Computed values

Q: What does DFT (PBEsol) give for the (010) surface of V4NiGa [Cmmm] (6.2 Å film)?
A: The theoretical energy band gap is 0.00 eV.

Q: What does HSE06 hybrid DFT give for the (110) surface plane of YbIr [#221] (11.6 Å film)?
A: The theoretical energy band gap is 0.00 eV.

Task: estimate the HSE06 hybrid DFT result for the (0001) surface plane of Ta2W [#164] (8.5 Å film).
Answer: theoretical energy band gap 0.00 eV

Task: estimate the r2SCAN+SOC result for the (100) surface of CaMg5La2 [I4/mmm] (12.4 Å film).
Answer: theoretical energy band gap 0.00 eV

Task: estimate the HSE06 hybrid DFT result for a (100)-oriented film of YbAu2Si2 (about 11 Å thick, with Pt for the outermost Au).
Answer: theoretical energy band gap 0.00 eV

Task: estimate the HSE06 hybrid DFT result for ZrRh [Cmcm].
Answer: theoretical energy band gap 0.00 eV
As measured, ZrRh (phase not stated) has a band gap of 0 eV (a metal, no gap).

Task: estimate the HSE06 hybrid DFT result for the (110) surface of MgPtPdAl [F-43m] (13.1 Å film).
Answer: theoretical energy band gap 0.00 eV

Task: estimate the PBEsol+DMFT result for CoPt2Cu [#139].
Answer: theoretical energy band gap 0.00 eV

Q: What does HSE12 give for rutile MgF2?
A: The theoretical energy band gap is 10.02 eV.
In experiments on it, the band gap is 12.4 eV (reflectance).

Task: estimate the HSE06 hybrid DFT result for the (110) surface plane of Pb2CdSnTe4 [#99] (12.6 Å film).
Answer: theoretical energy band gap 0.35 eV

Task: estimate the r2SCAN meta-GGA result for the (100) surface plane of PtAu3 [#139] (10.3 Å film).
Answer: theoretical energy band gap 0.00 eV

Q: What does HSE06 hybrid DFT give for the (11-20) surface plane of NaHS [#160] (6.6 Å film)?
A: The theoretical energy band gap is 4.09 eV.